In2PSb (space group P3m1), (11-20) surface, 8.9 Å film by WC (remark: doubtful: it includes the strain energy of another functional's geometry) => surface formation energy 0.4 J m⁻²
cubic NaKTe (space group F-43m, No. 216) by LDA => atomic volume 36 Å^3/atom [experiment: NaKTe (Pnma): volume = 33.78 Å³/atom (diffraction)]
rhombohedral In4As3Sb (space group R3m, No. 160), substitutional Cd on the In site (CdIn) (site 1 of 4), 25% Cd doping by PBEsol (remark: doubtful) => net magnetic moment of the simulation cell (spin only) 0.147 μ_B, largest local magnetic moment (spin contribution) 0.052 μ_B
rock-salt PbS, (001)-oriented surface, 12.0 Å slab by HSE06 => calculated bandgap energy 1.9 eV [experiment: bulk PbS (Fm-3m): band gap = 0.41 eV (bulk)]
Ga3AlN2P2 (space group Cmm2) by PET-OMat-S (machine-learned potential) => formation energy from the elements -0.4 eV atom⁻¹
monoclinic ScSbTe3 (space group P2/m, No. 10) by MACE-MPA-0+D3(BJ) (machine-learned potential) => atomic volume 31 Å^3/atom
monoclinic AlCl3 (space group C2/m, No. 12) by r²SCAN+D4 => calculated bandgap energy 5.9 eV
hexagonal MgKSb (space group P63mc, No. 186), (10-10)-oriented surface, 4.2 Å slab by PBE0@PBE => calculated bandgap energy 2.2 eV
rhombohedral Pb5Se4Te (space group R-3m, No. 166), (11-20)-oriented surface, 4.4 Å slab by PBEsol => EA 3.4 eV
bct C (space group I4/mmm), neutral C interstitial, 32-atom cell, from the pure elements by PBE (remark: doubtful: it includes the strain energy of another functional's geometry) => formation energy E_f 10.4 eV
β-AlCo, (110)-oriented surface, 8.1 Å slab by PBEsol => electron work function 4.9 eV
CuAl, film with its surfaces parallel to the (10-10) planes, approx. thickness: 7 Å, orientation: {211} (parent cubic basis), substitution: Ag for outermost Cu by PBE => density of states within about 0.2 eV of the Fermi energy 0.302 states/eV per atom
monoclinic FeLiI4 (space group C2/m, No. 12) by rev-vdW-DF2 => mean interlayer distance 6.591 Å
FeB-type PtY, (100)-oriented surface, 10.4 Å slab by WC+SOC => calculated bandgap energy 0.0 eV
W2Mo2Te3SSe4 (space group Pm) by revTPSS => hole conductivity effective mass (directional harmonic mean) 1.177 m₀
fcc Ag by PBE => atomic volume 18 Å^3/atom [experiment: volume = 16.87 Å³/atom (diffraction)]